Calculated properties

According to PET-OMAD-S+D3(BJ) (machine-learned potential), ordered W0.5Mo0.5S1.75Se0.25 [Pm, No. 6] has a bulk modulus K of 79 GPa.
According to PET-OMat-S (machine-learned potential), Cs2Co3N2S [P6/mmm, No. 191] has an E_f of 0.35 eV/atom.
According to DFT-r2SCAN, Sr2MgWO6 [I4/m] has an E_f of -3.02 eV/atom.
According to DFT-r2SCAN, H2MnFeO4 [Pmc21, No. 26] has a density of states N(E) averaged over approximately E_F ± 0.4 eV of 0.228 states/eV per atom, a DOS spin polarization near E_F of -100 % and a largest on-site spin moment of 3.991 μB.
At the DFT-PBEsol level, GeSiCSn [Pmm2] (at 10 GPa) shows a mean atomic volume of 16.3 Å³/atom.
At the PBE+U level, KCo2Nb3O10 [P4/mmm, No. 123] shows a net magnetization of 0.38 μB per atom.
At the DFT-PBE level, Cs3TiF7 [P4/mbm, No. 127] (biaxial ε_∥ = -1.2%, (001) plane) (remark: doubtful) shows a harmonic mean of the directional hole effective masses of 3.206 mₑ.
According to SevenNet-l3i5 (machine-learned potential), Sc4PO4Cl [C2/m] has a bulk modulus K of 80 GPa.
According to r2SCAN+D3(BJ)-ATM, δ-molybdenum mononitride [P63mc, No. 186] (-3% [0001] uniaxial strain, lateral dimensions fixed) (remark: doubtful: the average over energy may be far from the value at the Fermi level itself, and can even change the other way) has a density of states N(E) averaged over approximately E_F ± 0.4 eV of 0.344 states/eV per atom.
At the DFT-PBE level, SrPbTi2O6 [I-42m, No. 121] (+3% axial strain in the [001] direction) shows a strain-induced change in total energy of 6.661 meV/atom and a uniaxial stress (+ tensile, − compressive) of 5.567 GPa.
At the PET-OMAD-S+D3(BJ) (machine-learned potential) level, α-NaS [P-62m] (+1% biaxial strain in the (0001) plane) shows a strain-induced change in total energy of 0.973 meV/atom and a direction-averaged in-plane stress σ_ip (positive for tension) of 0.724 GPa.
According to DFT (LDA), As3Se2S [P-3m1, No. 164] (remark: doubtful) has a density of states N(E) averaged over approximately E_F ± 0.2 eV of 0.574 states/eV per atom.
At the LAK level, Co4Hf4Si7 [I4/mmm, No. 139] (+1% axial strain in the [001] direction) shows a calculated E_g of 0.00 eV.
At the DFT-PBE level, TiTaNbN3 [P3m1] shows a mean atomic volume of 10.4 Å³/atom.
At the rev-vdW-DF2 level, lithium bromide [I4/mmm, No. 139] (same cell size and shape as LiCl) shows an average nearest-neighbour interatomic distance of 2.514 angstrom and an average distance from the Br site to its 5 nearest neighbors of 2.528 angstrom.
Measurements on Cu (Fm-3m) find a shear modulus of 46 GPa (fcc), a Young's modulus of 120 GPa (293 K, soft), a C11 of 168.4 GPa (single crystal, 300 K, adiabatic), a C12 of 123 GPa (fcc, single crystal, 298 K), a C44 of 75.4 GPa (cubic, single crystal, 298 K) and a Poisson's ratio of 0.34 (polycrystal, 295 K). At the EAM (force field) level, copper shows a VRH shear modulus G of 47.96 GPa, an E_Hill of 128.9 GPa, an elastic constant C11 of 170.0 GPa, an elastic constant C12 of 121.8 GPa, an elastic constant C44 of 75.80 GPa and a VRH Poisson's ratio of 0.344.